We ran r²SCAN+D4 on a 2D form of Bi1 Sb1 Te3 [R3m] (3L) (remark: doubtful) and found that its E_vac − E_CBM is 4.44 eV.
When the V(S) (q = 0) defect (site 4 of 4) in Pt4 S4 Se3 Te1 [P3m1] (calculated in a cell of 36 atoms) is calculated with rVV10, the near-Fermi-level density of states (DOS, window half-width ≈ 0.4 eV) is 0.296 states/eV per atom.
When the P(As) defect in Al1 As1 In3 Sb3 [P3m1] (substitution level 1/4) is calculated with BEEF-vdW, the near-Fermi-level density of states (DOS, window half-width ≈ 0.4 eV) is 0.079 states/eV per atom.
We ran HSE on Bi substituting for Pb in MgPbF6 [R-3] (1 in 4) and found that its calculated largest E_g near the Fermi energy is 4.034 eV, its calculated HOMO-LUMO energy gap ΔE_HL is 1.447 eV, its total magnetization of the cell is 1 Bohr magnetons and its largest on-site spin moment is 0.207 Bohr magnetons.
We ran LDA on the S(I) defect (1-fold site) in I4 Te1 [P-1] (substitution level 1/24) (remark: doubtful: it includes the strain energy of another functional's geometry) and found that its ΔE_sub is 1.72 eV.
We ran GGA-PBEsol on the (10-11) facet of Co1 Pt4 [R-3m] (d_slab = 7.1 Å) and found that its near-Fermi-level density of states (DOS, window half-width ≈ 0.2 eV) is 1.484 states/eV per atom, its spin polarization around the Fermi energy is -17.07 % and its largest on-site spin moment is 2.007 Bohr magnetons.
We ran r²SCAN+SOC on Ag2 Au2 La1 [I4/mmm] and found that its ΔH_f is -0.49 eV per atom.
We ran BLYP on the Mo(In) defect in chalcopyrite AgInSe2 [I-42d] (substitution level 1/8) (remark: doubtful: it includes the strain energy of another functional's geometry) and found that its ΔE_sub is 1.87 eV.
When Co11 Ir1 Pd12 [P3m1] is calculated with r²SCAN, the cell parameter a is 5.347 angstrom and the lattice constant c is 12.87 angstrom.
We ran r²SCAN-L on the Mg(Ag) (q = 0) defect (site 2 of 5) in Ag12 Mg1 Sn3 [P4/mmm] (calculated in a cell of 32 atoms) and found that its near-Fermi-level density of states (DOS, window half-width ≈ 0.4 eV) is 0.303 states/eV per atom.
When Ru6RhAl7 [P4/mmm] is calculated with GGA-PBEsol, the ΔH_f is -0.70 eV per atom.
When Mg1 Pb1 Se2 [R3m] is calculated with r²SCAN+rVV10, the ΔH_f is -0.98 eV per atom.
When the V(Sn) (q = 0) defect (site 2 of 4) in Au1 Cu5 Sn4 [P1] (calculated in a cell of 30 atoms) is calculated with r²SCAN+SOC, the near-Fermi-level density of states (DOS, window half-width ≈ 0.4 eV) is 0.336 states/eV per atom.
When the Ge(i) (q = 0) defect in Ge2 Mn2 Y1 [I4/mmm] (calculated in a cell of 25 atoms) is calculated with r²SCAN, the maximum host-atom displacement Δr_max is 0.688 angstrom.
We ran r²SCAN on the (100) facet of As1 Ga3 In2 P4 [Imm2] (d_slab = 4.0 Å) (remark: doubtful: it includes the strain energy of another functional's geometry) and found that its E_surf is 0.62 J m⁻².
We ran MS-PBEl on a neutral La vacancy (site 2 of 4) in La9AlSn2 [P4/mmm] (24-atom cell, from the pure elements) (remark: doubtful: it includes the strain energy of another functional's geometry) and found that its formation energy is 1.34 eV.
We ran GGA-PBEsol on the (110) facet of Ag1 Sc1 Zn2 [F-43m] (d_slab = 6.8 Å) and found that its work function is 4.05 eV.
When Hf1 Ni2 Si2 [I4/mmm] is calculated with LDA, the near-Fermi-level density of states (DOS, window half-width ≈ 0.4 eV) is 0.562 states/eV per atom.
When B11 TiAg [P4/nmm] is calculated with mBEEF, the near-Fermi-level density of states (DOS, window half-width ≈ 0.4 eV) is 0.526 states/eV per atom.
We ran GGA-PBEsol on Co2 Ge3 Hf4 Ni2 Si5 [Cm] and found that its volume is 14.2 Å3/atom.
Measurements on undoped Cu2ZnGeS4 (I-4) find a band gap of 2.07 eV (300 K, optical transmission). When the Nb(Ge) defect in kesterite Cu2ZnGeS4 (substitution level 1/4) is calculated with r²SCAN, the calculated largest E_g near the Fermi energy is 0.571 eV and the calculated HOMO-LUMO energy gap ΔE_HL is 0.000 eV.
When the (001) facet of Ag1 Au1 [Pmma] (d_slab = 15.0 Å) is calculated with r²SCAN+rVV10+SOC (remark: doubtful), the near-Fermi-level density of states (DOS, window half-width ≈ 0.2 eV) is 0.272 states/eV per atom.
We ran GGA-PBEsol on S substituting for Te (site 3 of 7) in Cd7ZnSeTe7 [Cm] (1 in 21) and found that its ΔE_sub is -0.42 eV.
When the (001) facet of thenardite-type Cd2SiO4 (d_slab = 8.9 Å) is calculated with MS-B86bl (remark: doubtful: it includes the strain energy of another functional's geometry), the E_surf is 0.68 J m⁻².